Calculated properties

With r2SCAN meta-GGA, we obtain for SrPt₂Al₂ (P4/nmm) a magnetic moment of 0.00 μ_B/atom.
With r2SCAN meta-GGA, we obtain for Zr2NiAs2 (P63/mmc) a cell volume per atom of 17.5 A^3/atom.
Calculations on LuOI (Amm2) with r²SCAN+rVV10 yield a ρ of 7.39 g/cm^3 and a cohesive energy of 5.87 eV atom⁻¹.
With r2SCAN meta-GGA, we obtain for SrNi2Pd3 (P6/mmm) a highest magnetic moment on any atom of 0.81 Bohr magnetons, a magnetic polarization J of 0.24 T, a magnitude of the spin polarization at the Fermi level of 70 % and an energetic preference for ferromagnetism over the lowest-lying alternative ordering of 9 meV per magnetic atom.
With r2SCAN meta-GGA, we obtain for HoVO4 (I41/amd) a ρ of 5.91 g/cm^3 and an E_hull (compound itself excluded from the hull) of -196 meV per atom.
Calculations on K₂SrSn₄ (Cmc2₁) with r2SCAN meta-GGA yield a magnetic moment of 0.00 μ_B/atom.
In experiments on CaMoO3 (Pnma), the formation enthalpy is -299.4 kcal/mol (298 K). With r²SCAN+U, we obtain for CaMoO₃ (Pnma) a heat of formation of -2.63 eV atom⁻¹.
Calculations on Rb2PdP2 (Cmcm) with r2SCAN meta-GGA yield a heat of formation of -0.63 eV atom⁻¹.
Calculations on Fe₃Ga₂Ge (P6/mmm) with r2SCAN meta-GGA yield a ρ of 7.15 g/cm^3, a cohesive energy of 4.02 eV atom⁻¹ and an electronic density of states at the Fermi level N(EF) of 0.407 per eV per atom.
Calculations on Sc₂SnB₂ (P6̄m2) (no spin) with DFT (PBE) yield an incompressibility of 115 GPa.
Calculations on Hg₃O₂Cl₂ (P1̄) with r²SCAN+rVV10 yield a magnitude of the lattice energy of 244.5 kJ/mol.
With r²SCAN0, we obtain for KMgBe₃F₉ (P6̄c2) a heat of formation of -3.65 eV atom⁻¹.
Experimentally, ZnV2O6 (C2/m) has a highest zone-centre phonon of 914 cm⁻¹ (powder, Raman). With PBEsol, harmonic, we obtain for ZnV2O6 (C2) a minimum PBEsol ω_opt at Γ (< 0 if imaginary) of 33 cm^-1, a highest zone-centre vibrational frequency in PBEsol neglecting LO–TO splitting of 991 cm^-1, a lowest phonon frequency at cell-doubling q-points (PBEsol, negative if imaginary) of 8 cm^-1 and a PBEsol highest phonon frequency ω_max of 1021 cm^-1.
With DFT (PBE), we obtain for MgNiBN (P4/nmm) a modulus of rigidity (G) of 78 GPa and a tensile modulus of 199 GPa.
Calculations on PbTcO4 (I41/a) with r2SCAN meta-GGA yield an energetic preference for ferromagnetism over the lowest-lying alternative ordering of -15 meV per magnetic atom.
Calculations on MoPO₄ (P4₁22) with r²SCAN+U yield a magnetic moment of 0.00 μ_B/atom.
With r2SCAN meta-GGA, we obtain for Al(SO₄)(OH) (C2/c) a magnetic moment of 0.00 μ_B/atom.
With HSE06 hybrid DFT, we obtain for LuAgS2 (I41md) a magnetic moment of 0.00 μ_B/atom.
Calculations on Eu₃Y₃O₂N₄ (P4/mmm) with r2SCAN meta-GGA yield an incompressibility of 134 GPa.
With r2SCAN meta-GGA, we obtain for ScTiVMoC₄ (P3m1) a magnetic moment of 0.00 μ_B/atom.
Calculations on Sn₂Ge₅Te₂I₁₀ (P3̄m1) (gap: HSE06, wavelength: 589, thickness: 500) with r²SCAN+rVV10 with independent particles and HSE06's gap yield an independent-particle electronic dielectric constant of 10.15.
With r2SCAN meta-GGA, we obtain for VCr2Si (Fm-3m) a highest magnetic moment on any atom of 2.02 Bohr magnetons, a magnetic polarization J of 0.71 T and a magnitude of the spin polarization at the Fermi level of 99 %.
With r²SCAN+D4 with independent particles and HSE06's gap, where absorption reaches 1 per μm, we obtain for BiTeCl (P3m1) (gap: HSE06, wavelength: 589, thickness: 500) (remark: by direct transitions alone, 0.28 eV above the indirect gap) an E(α = 1 μm⁻¹) of 2.17 eV.
With HSE06 hybrid DFT, we obtain for CsLa₃O₄F₂ (P3̄m1) a calculated direct band gap of 4.78 eV, a ρ of 5.78 g/cm^3 and an E_hull (compound itself excluded from the hull) of 63 meV per atom.